First-principles data

- Ti2ZnN (space group P63/mmc): r2SCAN meta-GGA r2SCAN resistivity of a square wire of width 8 nm at room temperature, including any spin-orbit correction 41.0 μΩ cm, electron transport relaxation time τtr at room temperature (Drude model, r2SCAN, incl. any SOC correction) 10.6 fs, phonon-limited resistivity at 77 K from the Ziman formula (r2SCAN, including any spin-orbit correction) 5.39 μΩ cm, bare plasma frequency from the r2SCAN functional, after any correction for spin-orbit effects 3.65 eV, d ln ρe-ph/dT at room temperature (r2SCAN, SOC-corrected where applicable) 0.384 % per K, ρ_max/ρ_min over directions (r2SCAN, SOC-corrected where applicable) 2.20
- Ca₃In₂O₆ (space group Pmc2₁): r2SCAN+U atomic volume 13.3 Å3/atom
- rocksalt SrTe (space group Fm3̄m): HSE06 hybrid DFT HSE06 hole complexity factor 1.8, smallest principal hole effective mass (HSE06) 0.52 mₑ, largest eigenvalue of the HSE06 hole effective mass tensor 0.52 mₑ, minimum vertical separation between the two highest valence bands near the VBM (HSE06) 0.00 eV, assured HSE06 complexity factor for holes 1.8, assured hole density-of-states effective mass (HSE06) 0.76 mₑ
- Sc₄SeS₅ (space group Cm), temperature: 300: Boltzmann equation in r2SCAN average lattice thermal conductivity at room temperature from the Boltzmann transport equation with r2SCAN 4.47 W/m-K, r2SCAN BTE phonon thermal conductivity κph in the direction of poorest heat conduction at room temperature 4.10 W/m-K, max-to-min anisotropy ratio of the phonon thermal conductivity at room temperature from r²SCAN BTE calculations 1.18, mean phonon Γ/ω at room temperature (r2SCAN BTE) 1.35 %, fractional contribution of intermode tunnelling to κph at room temperature from the phonon Boltzmann equation in r2SCAN 4.56 %
- MoNi₈ (space group I4/mmm): r2SCAN, from the optical spectrum plasma frequency ωp of the free electrons 3.83 eV
- Na₂SrO₂ (space group P3̄m1): Boltzmann equation in r2SCAN fractional contribution of intermode tunnelling to κph at room temperature from the phonon Boltzmann equation in r2SCAN 4.86 %, max-to-min anisotropy ratio of the phonon thermal conductivity at room temperature from r²SCAN BTE calculations 1.42, r2SCAN BTE phonon thermal conductivity κph in the direction of poorest heat conduction at room temperature 3.96 W/m-K, mean phonon Γ/ω at room temperature (r2SCAN BTE) 3.68 %, avg. lattice thermal conductivity (LTC) at room temperature with the r2SCAN meta-GGA 5.06 W/m-K
- Sn2Sb2Te5 (space group P-3m1): r2SCAN+rVV10 atomic volume 32.3 Å3/atom
- Sc5Si2Te (space group Cmcm): r2SCAN+rVV10 crystallographic density Dx 4.15 g cm⁻³, E_hull (compound itself excluded from the hull) 12 meV atom⁻¹, energy of cohesion 5.04 eV atom⁻¹, DOS at the Fermi level 0.71 per eV per atom
- ZnSnBiSb (space group R3m): r2SCAN+rVV10 bulk modulus B 45 GPa
- CaPtZn₂(010) surface (space group Cmcm): r2SCAN meta-GGA WF 2.78 eV
- Ca2Pd6As5 (space group I4/mmm): r2SCAN meta-GGA r2SCAN electron-phonon resistivity at room temperature in the lowest-resistivity direction, including any SOC correction 46.29 μΩ cm
- h-YInO₃: r2SCAN+rVV10 atomic volume 13.9 Å3/atom [lab value: volume = 13.86 Å³/atom (diffraction)]
- Ra₂Mn(OH)₆ (space group P2₁/c): r2SCAN+U bulk modulus B 38 GPa
- Ti2Si (space group I4/mcm): phonons alone in r2SCAN, at 300 K electron λ_mfp (300 K, r2SCAN, any SOC correction applied) 8.9 nm, resistivity due to electron-phonon scattering at room temperature 25.65 μΩ cm
- Ga5P3Se3 (space group Pmm2), carriers: holes: HSE06 with spin-orbit coupling where it matters, averaged at 300 K, over all directions direction-averaged hole mass from HSE06 0.69 mₑ
- Co₂ZnSi (space group P4/mmm), wavelength: 555, thickness: 200: DFT (PBEsol) b* 3, C*ab 3, flat-surface absorptance averaged over the solar spectrum 44 %, visible light transmittance of a film 200 nm thick 0.00 %, width of the spectral range with hyperbolic behavior 0.00 eV, reflectance contrast between polarisations at 555 nm 4 points